Al6 Nb1 Ti2 in #21 by SCAN => computed band gap 0.00 eV
cubic BaTiO3 in Pm-3m, -1.6% uniaxial strain along [110] by DFT-PBE => computed band gap 1.71 eV; vs expt.: unstrained BaTiO3 (Pm-3m): band gap = 3.41 eV (thermal gap from high-temperature equilibrium conductivity (above 600 C), conductivity minimum vs PO2)
Cl1 Y1 in #166 by DFT-HSE06 => computed band gap 0.00 eV
LiAg3Cl4 in C2/m, on the lattice of LiAg3Br4 by GFN1-xTB (tight binding) => computed band gap 2.36 eV
C1 Hf2 Mo1 N2 in #156, -1.5% (0001) biaxial strain, out-of-plane dimension fixed by DFT-PBE => computed band gap 0.00 eV
WMo3S8 in P-6m2 by PBE0@PBE => computed band gap 1.92 eV
Al1 Cu2 Ga1 O4 in #149 by vdW-DF-C09 => computed band gap 1.50 eV; vs expt.: CuAl0.5Ga0.5O2 (alloy, R-3m): band gap = 2.84 eV (optical absorption)
Ba2 Bi1 Nb1 O6 in #123, external pressure of 7.5 GPa by DFT (LDA) => computed band gap 0.00 eV; vs expt.: Ba2 Bi1 Nb1 O6 (double perovskite, R-3): band gap = 2.8 eV (film, 300 K, UV-vis-NIR absorption)